formula  space group  system  theory  volume [Å^3/atom]  lab value
In3Au6Nb2Ta  #65  -  HSE06  18.4  -
RhLiF6  #148  -  SevenNet-l3i5 (machine-learned potential)  13.7  volume 12.33 Å³/atom (diffraction)
Sn2Ge3S2Se3  R3m  -0.75% uniaxial strain along [0001]  r²SCAN+rVV10  23.5  -
Zr3S2Se4  P-3m1  -  r²SCAN+rVV10  24.7  -
AgZn2Ga  R3m  -  PET-MAD-S 1.6 (machine-learned potential)  15.8  -
Y2Ge2O7  #12  (001) plane strained biaxially by +2%  LDA  13.7  unstrained Y2Ge2O7 (P43212): volume 13.01 Å³/atom (295 K, diffraction)
LuAs2P  #6  -  r²SCAN  20.3  -
Bi3CdN  #221  -  TM  23.9  -
Sn2Pb2MgS5  #160  -  PET-OMat-S (machine-learned potential)  24.3  -
SnGe5C2  Cmm2  -  OFR2  18.0  -
GaZr3C  #221  -  HSE03  18.1  -
NbRb3SeTe3  #160  (0001) plane strained biaxially by -2.4%  GGA-PBEsol  38.9  -